First-principles data

NiCoAl2 [R3m] / EAM (force field) (remark: doubtful: it relaxed to a cell whose proportions differ from the given one's by over 8%; without LO-TO splitting) / highest phonon wavenumber at q = 0 (without LO–TO splitting) 313 cm-1
Li4GeCS6 [Cm] / PET-MAD-S 1.6 (machine-learned potential) / lowest ω_opt(Γ) (< 0 if imaginary) 62.00 cm-1
Hf2GeSiO8 [I-4m2] / DFT (PBEsol) / formation energy per atom -2.91 eV per atom
monoclinic K2SnBr6, biaxially strained by -0.5% in the (001) plane / r2SCAN meta-GGA / mean atomic volume 33.5 Å3/atom
Zr2Si4C3Ge3 [P3m1] / DFT (PBE) (remark: doubtful: it includes the strain energy of another functional's geometry) / formation energy per atom 0.08 eV per atom
Ge3S4Se2, 2D slab / HSE06@PBE (remark: doubtful) / ionization potential (IP) 6.10 eV
HfTa2TiO8 [Pm], at a pressure of 8 GPa / DFT (PBEsol) / net spin moment 0.04 μB per atom
CaAl2S4 [Fd-3m] / DFT (PBEsol) / mean atomic volume 20.7 Å3/atom
CaMgCuS3 [P-62m] / DFT (PBEsol) / bulk modulus B0 63 GPa
ZrSSe [P3m1], +1.2% uniaxial deformation along [11-20] / GFN1-xTB (tight binding) (remark: doubtful: it relaxed to a cell whose proportions differ from the given one's by over 8%; without LO-TO splitting) / highest phonon wavenumber at q = 0 (without LO–TO splitting) 245 cm-1
ordered W0.75Mo0.25O3 [P4mm] / WC (remark: doubtful: it includes the strain energy of another functional's geometry) / formation energy per atom -2.14 eV per atom
wurtzite GaN [P63mc] / DFT (PBEsol) (remark: without LO-TO splitting) / highest phonon wavenumber at q = 0 (without LO–TO splitting) 678 cm-1 [lab value: highest zone-centre phonon = 692 cm⁻¹ (300 K, inelastic x-ray scattering)]
ordered SnSe0.5Te0.5 [R-3m] / DFT (PBE) / formation energy per atom -0.36 eV per atom
tausonite (SrTiO3), Pmmm initial structure / SevenNet-l3i5 (machine-learned potential) / formation energy per atom -3.14 eV per atom [lab value: formation enthalpy = -1670.7 kJ/mol (cubic, 298 K)]
TiSi2C2Sn [P3m1] / r2SCAN meta-GGA / density of states within about 0.2 eV of the Fermi energy 0.425 states/eV per atom
NbAs2 [C2/m], +0.5% uniaxial deformation along [100] / DFT (PBEsol) / calculated electronic band gap 0.00 eV [lab value: unstrained NbAs2 (C2/m): band gap = 0 eV (a metal, no gap)]
AlSb [R-3m] / r2SCAN meta-GGA / mean atomic volume 22.6 Å3/atom [lab value: AlSb (F-43m): volume = 28.86 Å³/atom (diffraction)]
C15 HfZn2 [Fd-3m] / revPBE / D(EF) 1.419 states/eV per atom / Voigt–Reuss–Hill shear modulus 55.57 GPa / Young's modulus E in the Hill approximation 141.6 GPa / elastic stiffness c11 176.6 GPa / elastic stiffness c12 68.51 GPa / elastic stiffness c44 56.62 GPa
Mn2NiCuSb2 [R3m], -1.6% uniaxial deformation along [0001] / DFT (PBEsol) / length of lattice vector a 4.196 Å / c 20.16 Å / mass per unit volume 7.709 g/cm3 / ⟨dNN⟩ 2.518 Å / shortest Sb–neighbor distance in the first coordination shell 2.500 Å / distance from antimony to the furthest atom in its first coordination sphere 2.963 Å
In6P5As [C222], +2.4% biaxial strain in the (001) plane, other dimensions held / r2SCAN meta-GGA / hole eff. mass (directional harmonic avg.) 0.104 m_e / ΔE vs. the undeformed cell 12.93 meV per atom / mean in-plane stress σ∥ (positive = tensile) 3.169 GPa
Na2TiO3 [C2/c], +1% uniaxial deformation along [001] / DFT (PBEsol) / hole eff. mass (directional harmonic avg.) 1.428 m_e / ΔE vs. the undeformed cell 0.581 meV per atom / uniaxial stress (tension positive) 1.659 GPa
In2Al2PSbAs2 [C2], same cell size and shape as In2Ga2PSbAs2 / PBEsol+D3(BJ) / calculated minimum direct band gap 0.435 eV
KEuHfNbO6 [F-43m] / DFT (PBEsol) / mean atomic volume 13.2 Å3/atom
FeB-type TiSi / DFT (PBEsol) / density of states within about 0.2 eV of the Fermi energy 0.284 states/eV per atom
FeCo3 [P4/mmm] / DFT (PBEsol) / net spin moment 1.87 μB per atom
Ru2CoSn [Pm-3m] / r2SCAN meta-GGA / net spin moment 0.94 μB per atom
TaWSi4 [Cmmm] / r2SCAN meta-GGA / density of states within about 0.2 eV of the Fermi energy 0.224 states/eV per atom
Sr2PbO4 [I4/mmm], at a pressure of 4 GPa / HSE06@PBE / calculated minimum direct band gap 3.193 eV [lab value: Sr2PbO4 (Pbam): optical gap = 1.75 eV (roughly, at room temperature, by diffuse reflectance, on a powder)]
SiC [P3m1], biaxially strained by -2.4% in the (10-10) plane / EDIP (force field) / mean atomic volume 10.0 Å3/atom [lab value: unstrained SiC (R3m): volume = 10.35 Å³/atom (diffraction)]
Mo2ReS6 [P3m1], at a pressure of 1.5 GPa / PBE+D3(BJ) / calculated electronic band gap 0.00 eV
B2 NiAl [Pm-3m], -3% biaxial strain in the (110) plane / PET-MAD-S 1.6 (machine-learned potential) / mean atomic volume 11.2 Å3/atom [lab value: unstrained NiAl (Pm-3m): volume = 11.96 Å³/atom (diffraction)]
Zn3Bi2 [Pn-3m], at 1.5 GPa / PBE+D3(BJ) (remark: doubtful) / density of states within about 0.2 eV of the Fermi energy 0.276 states/eV per atom